Compound	Symmetry	Case	Method	Remark	Volume per atom [A^3/atom]	expt.
orthorhombic AgInSr	Imm2, no. 44	-	r2SCAN meta-GGA	-	27.6	-
trigonal Mo$_2$Se$_6$Ti	P3m1, no. 156	(0001) biaxial strain, ε = -1%	GFN1-xTB (tight binding)	doubtful: it relaxed to a cell whose proportions differ from the given one's by over 8%	19.5	-
In2Al4P3Sb3	P3m1	-	r2SCAN meta-GGA	-	26.6	-
cubic Cu$_7$Si	Fm$\bar{3}$m, no. 225	uniaxial [110] strain of -1%	DFT (PBEsol)	-	11.4	-
trigonal ordered In$_{0.25}$Al$_{0.75}$Sb	P3m1, no. 156	(11$\bar{2}$0) biaxial strain, ε = +2%	r²SCAN+D3(BJ)	-	31.3	-
monoclinic Ca$_5$O$_6$V	C2/m, no. 12	uniaxial [010] strain of +1%	r²SCANh	not the ground state	13.1	-
rhombohedral ordered Sn$_{0.375}$Si$_{0.625}$	R3m, no. 160	P = 4 GPa	r²SCAN+rVV10+SOC	-	23.9	-
BaMgAu2Zn	F222	-	vdW-DF	-	26.0	-
2H-NbSe2	P63/mmc	-	DFT-LDA	-	20.8	volume 21.44 Å³/atom (diffraction)
AuCu2PSe4	I-42m	-	WC	-	21.4	-
tetragonal NiPd$_2$Sc$_3$	P4/mmm, no. 123	uniaxial [110] strain of -1%	HSE06 hybrid DFT	-	17.1	-
trigonal LaMgNi$_2$Si$_2$	P$\bar{3}$m1, no. 164	-	DFT (PBEsol)	-	16.6	-
Zn4HgSeTe4	I-4	-	HSE06 hybrid DFT	-	28.8	-
Ba2LaZrO6	C2/m	at 8 GPa	r²SCAN+SOC	-	15.7	-
tetragonal B$_2$N$_2$NiY$_2$Zn	P$\bar{4}$m2, no. 115	-	DFT (PBEsol)	-	11.6	-
tetragonal Al$_3$NbRh$_2$	P4/mmm, no. 123	-	r²SCAN-L	-	14.4	-
chalcopyrite BCuS$_2$	-	-	r2SCAN meta-GGA	-	14.1	-
ScZrN2	P4/mmm	-	optPBE-vdW	-	11.9	-
BaCdIn3	I-4m2	+2% uniaxial strain along [100]	r2SCAN meta-GGA	-	29.7	-
D022 TaAl3	I4/mmm	+1% biaxial strain in the (001) plane	HSE06 hybrid DFT	-	15.9	unstrained TaAl3 (I4/mmm): volume 15.75 Å³/atom (293 K, diffraction)
hexagonal ordered SrGa$_{1.5}$Al$_{0.5}$	P$\bar{6}$m2, no. 187	-	r2SCAN meta-GGA	-	26.2	-
Cd3ZnTe4	P3m1	-	PET-OMat-S (machine-learned potential)	-	34.6	-
trigonal Al$_3$Ga$_2$InSb$_6$	P3m1, no. 156	(11$\bar{2}$0) biaxial strain, ε = +2%	HSE06 hybrid DFT	-	31.0	-
monoclinic Br$_6$F$_3$Lu$_2$Y	C2/m, no. 12	uniaxial [001] strain of +1%	rVV10	-	27.7	-
tetragonal AlCuPt$_2$	I4/mmm, no. 139	-	HSE06 hybrid DFT	-	13.8	-
orthorhombic ordered BeTe$_{0.75}$Se$_{0.25}$	Amm2, no. 38	(010) biaxial strain, ε = +1%	PET-MAD-S 1.6+D3(BJ) (machine-learned potential)	-	22.0	-
fluorite CdF$_2$	Fm$\bar{3}$m, no. 225	uniaxial [111] strain of -0.75%	r2SCAN meta-GGA	-	13.1	unstrained CdF2 (Fm-3m): volume 13.03 Å³/atom (diffraction)
hexagonal GeHf$_2$N	P6$_3$/mmc, no. 194	-	DFT-LDA	-	14.6	-
orthorhombic BiInS$_3$	Cmc2$_1$, no. 36	-	SCAN+rVV10	-	26.6	-
rhombohedral SbTeY$_2$	R3m, no. 160	-	optB88-vdW	-	30.2	-
trigonal Cu$_2$Ga$_2$Ge	P$\bar{3}$m1, no. 164	-	r²SCAN+D3(BJ)-ATM	-	15.3	-
monoclinic SSe$_3$TeZn$_5$	Cm, no. 8	(001) biaxial strain, ε = -1%	r2SCAN meta-GGA	-	22.9	-